First-principles data

crystal, space group, case, functional, remark, result, experimental value
PtCoNi2Al4, "P4mm, #99", -, SevenNet-l3i5 (machine-learned potential), -, polycrystalline shear modulus in the Voigt-Reuss-Hill approximation 42.80 GPa; Young's modulus (Voigt–Reuss–Hill average) 118.5 GPa; frequency of the highest optical mode at Γ in the computed cell 368.0 1/cm; mixing enthalpy with respect to P4/mmm PtNi3Al4 and P4/mmm PtCo3Al4 -0.038 meV/atom, -
ScAl3O6, Cm, "neutral Al vacancy (site 2 of 3), 30-atom cell", DFT (PBEsol), -, "avg. 1NN radial relaxation around the defect (+ outward, − inward) 0.144 Å; greatest distance moved by any host atom 0.350 Å", -
GaAlN2, Pmc21, "Hg substituting for Ga, 1 in 8", B3LYP, -, calculated largest energy gap near the Fermi level 2.816 eV; calculated E_LUMO − E_HOMO 0.977 eV; cell spin magnetic moment 1 μ_B; maximum local spin moment 0.252 μ_B, -
AlCu(11-20) surface, "P-6m2, #187", 9.8 Å film, DFT (PBEsol), -, E_vac − EF 4.12 eV, -
InAlSe3, "R3c, #161", -, HSE06@PBE, -, calculated minimum vertical band gap 1.159 eV, -
rocksalt LiCl, "Fm-3m, #225", -, DFT-LDA, -, calculated band gap Eg 6.70 eV, band gap 9.4 eV (NaCl structure)
Ga3Al2As5, "P1, #1", "V_As[0] (site 1 of 5), 30-atom cell", DFT (PBEsol), "doubtful: the moment doesn't fit the electron count, so bands are partly filled on this k-mesh", cell spin magnetic moment 0.778 μ_B; maximum local spin moment 0.051 μ_B, -
CuPt-ordered Ga2PAs, "R3m, #160", -, DFT-LDA, doubtful: it includes the strain energy of another functional's geometry, formation energy from the elements -0.34 eV/atom, -
PaPt3, P63/mmc, "(0001) surface, 5.0 Å film", DFT-LDA, doubtful: it includes the strain energy of another functional's geometry, specific surface energy 1.69 J/m^2, -
BaNi2P2(101) surface, "I4/mmm, #139", 3.8 Å film, DFT (PBE), -, calculated band gap Eg 0.00 eV, "bulk BaNi2P2 (I4/mmm): band gap 0 eV (a metal, no gap)"
MgCd2Te3(010) surface, "Imm2, #44", 6.9 Å film, PBE+D3, -, calculated minimum vertical band gap 1.834 eV, -
Si3CGe2(100) surface, "Imm2, #44", 7.3 Å film, DFT-LDA, doubtful: it includes the strain energy of another functional's geometry, specific surface energy 1.28 J/m^2, -